## LiLuS₂ (I4₁/amd, no. 141)
r2SCAN results
hole effective mass (harmonic mean over directions): 0.564 m0

## HgZn₂SSe₂ (P3m1, no. 156)
PBEsol+D3 results
E_form: -0.45 eV/atom

## La₃CdAl₃Ge₂ (P-62m, no. 189)
r2SCAN results
average DOS within approximately ±0.2 eV of the Fermi level: 0.333 states/eV per atom

## CaRuNiSi₂ (I-4m2, no. 119)
LDA results
average DOS within approximately ±0.2 eV of the Fermi level: 0.370 states/eV per atom

## LaC (I4/mmm, no. 139)
LDA results
average DOS within approximately ±0.4 eV of the Fermi level: 0.611 states/eV per atom

## TlAlO₂ (P6₃/mmc, no. 194)
LDA results
volume: 12.2 A^3/atom
expt.: TlAlO2 (R-3m): volume 14.90 Å³/atom (diffraction)

## Ti3InO (Pm-3m)
HSE06 results
average DOS within approximately ±0.4 eV of the Fermi level: 0.532 states/eV per atom
spin polarization ratio near the Fermi energy: 26.00 %
maximum atom-resolved spin moment: 0.814 μB

## Sr₃PbTe₄ (P4/mmm, no. 123)
PBEsol results
elastic constant C13: 9.81 GPa
elastic constant C33: 91.86 GPa
elastic constant C44: 12.85 GPa
polycrystalline Poisson's ratio ν (Hill average): 0.258
longitudinal sound speed in the polycrystalline material: 3.407 km/s
aggregate shear-wave velocity V_S: 1.946 km/s

## Hg₃Se₂S (Cm, no. 8)
N12 results
volume: 28.3 A^3/atom

## L12 TiRh₃, +3% uniaxial strain along [111]
HSE03 results
lowest optical phonon frequency at Γ (imaginary shown as negative): 139.7 cm⁻¹

## CrMo₃Ru₂ (R-3m, no. 166)
HSE06 results
volume: 14.4 A^3/atom

## Cs₄SeS₅ (Cm, no. 8)
DD-RSH-CAM results
calculated band gap E_g: 3.39 eV

## TiAgNiAl (F-43m), on the lattice of TiRhNiAl
r2SCAN+rVV10 results
net magnetization: 0.00 μ_B/atom

## NbLiCu₄ (F-43m, no. 216)
PBEsol results
bulk resistivity at room temperature: 50.4 μΩ·cm

## NiPSe3 (C2/m), +1.2% biaxial strain in the (001) plane
rVV10 results
remark: not the ground state
volume: 22.4 A^3/atom

## CuAl2-type AgIn₂, -4.5% biaxial strain in the (110) plane
LDA results
lowest optical phonon frequency at Γ (imaginary shown as negative): 49.65 cm⁻¹